First-principles data

| Formula | Symmetry | Case | Theory | Magnetic moment per atom [μ_B/atom] | measured |
|---|---|---|---|---|---|
| CuMnP | P4/nmm | - | r2SCAN | 0.00 | - |
| VW2NbS8 | No. 25 | - | r²SCAN+rVV10 | 0.15 | - |
| ScFeF5 | No. 63 | - | PBE+U | 0.00 | - |
| CoFe2CrO6 | No. 12 | - | PBE+U | 0.10 | - |
| TaCo2Sn | Fm-3m | - | r2SCAN | 0.76 | - |
| TiCo2Al | P4/mmm | - | PBE | 0.25 | TiCo2Al (Fm-3m): saturation moment per atom 0.185 μB |
| MnCoC2O6 | No. 148 | (0001)-plane biaxial strain: -2.25%, cell clamped out of plane | PBE | 0.20 | - |
| ScIrCo | No. 62 | - | PBE | 0.52 | - |